* ordered Sn0.0625Ge0.5625Si0.375 [P3m1], -1.2% biaxial strain in the (0001) plane: GGA-PBE atomic volume 22.8 Å3/atom
* SnZnO2 [P3m1]: GGA-PBE atomic volume 16.5 Å3/atom
* CSi3 [P3m1], -2.4% uniaxial strain along [0001]: PET-OMAD-S (machine-learned potential) atomic volume 14.4 Å3/atom
* CuAlCl4 [P-42c]: GGA-PBEsol atomic volume 24.0 Å3/atom [lab value: CuAlCl4 (Pna21): volume 25.06 Å³/atom (293 K, diffraction)]